Simulation summary

PET-OMat-S (machine-learned potential) run on Pb3 S2 Sn3 Te4 (No. 6), +0.5% uniaxial strain along [100] finished: average volume per atom = 32 Å3/atom
DFT (PBEsol) run on scheelite lutetium orthovanadate, +0.8% uniaxial strain along [100] finished: average volume per atom = 11 Å3/atom [experiment: unstrained LuVO4 (I41/amd): volume = 12.80 Å³/atom (298 K, diffraction)]